## rock-salt BaTe (space group Fm-3m)
PBE0 results
magnetic moment per atom: 0.0 μ_B/atom

## KAl11O16(OH)2 (space group R-3m)
DFT (r2SCAN) results
theoretical E_gap: 5.3 eV

## Hg3CdS4 (space group I-42m)
hybrid DFT (HSE06) results
theoretical direct gap E_g^dir: 0.82 eV

## MgO₆PdTe (space group No. 102), (210) surface
DFT (r2SCAN) results
remark: may be polar
γ_surf: 1.5 J/m²

## Ba₂Cs₂O₄Sr (space group No. 164)
r2SCAN+rVV10 results
magnetic moment per atom: 0.0 μ_B/atom

## ordered Zr₀.₁₂₅Ti₀.₈₇₅N (space group No. 225)
DFT (r2SCAN) results
modulus of rigidity: 189 GPa
Young's modulus: 465 GPa

## Ba₂CoO₆Sb (space group No. 187)
r2SCAN+U results
theoretical E_gap: 2.3 eV

## Ga₃Ni₄Ti (space group No. 166)
DFT (r2SCAN) results
mean atomic volume: 12 A^3/atom

## KNb₂O₄ (space group No. 51), no spin
DFT (r2SCAN) results
theoretical density: 4.75 g/cm3
cohesive energy per atom: 6.14 eV per atom
D(E_F): 0.40 per eV per atom

## Ca₂FMgO₅Ta (space group No. 7)
r2SCAN, of the electrons alone, at long wavelengths results
birefringence: 0.093
refraction index: 1.867

## AlLiO₂ (space group No. 59)
DFT (r2SCAN) results
formation energy from the elements: -2.9 eV per atom
observed: AlLiO2 (P41212): formation enthalpy = -1190 kJ/mol (298 K, Kubaschewski's thermochemical tables)

## BiLiMg₇O₁₆Sn₃ (space group No. 3)
DFT (r2SCAN) results
bulk modulus B: 134 GPa